Simulation summary

Calculations on Mg2CdCuZn4O8 (Pm, no. 6) with LDA yield an average volume per atom of 12 Å³ per atom.
Calculations on α-Sn (Fd-3m) with PBE yield an average volume per atom of 37 Å³ per atom. As measured, it has a volume of 34.19 Å³/atom (diffraction).
Calculations on CoFe (Cmmm) with SevenNet-l3i5 (machine-learned potential) yield an average volume per atom of 11 Å³ per atom. As measured, CoFe (Pm-3m) has a volume of 11.66 Å³/atom (diffraction).
Calculations on HfTi3 (P4/mmm, no. 123) with PBE yield an average volume per atom of 19 Å³ per atom.